Compound & Symmetry & Case & Functional & Result & measured \\
\hline
RuNbO4 & Cmmm & +2.4% biaxial strain in the (001) plane, other dimensions held & r2SCAN meta-GGA & electronic DOS in a window of about ±0.2 eV centered on the Fermi energy 0.356 states/eV per atom; spin polarization near the Fermi level -69.54 %; maximum site-projected spin moment 1.009 μB & - \\
Al3GaO6 & R-3 & (0001) plane strained biaxially by +1% & PBE+D3(BJ) & computed E_gap 4.64 eV & Al3GaO6 (alloy, R-3c): band gap 7.88 eV (film, XPS energy-loss onset) \\